DFT results

## Al2PAs (Cm), (010) surface, 11.9 Å film
GGA-PBEsol results
remark: doubtful: it includes the strain energy of another functional's geometry
surface energy: 0.9 J m-2

## L12 WCo3
EAM (force field) results
volume: 12 Å³/atom
experiment: WCo3 (P63/mmc): volume 11.69 Å³/atom (diffraction)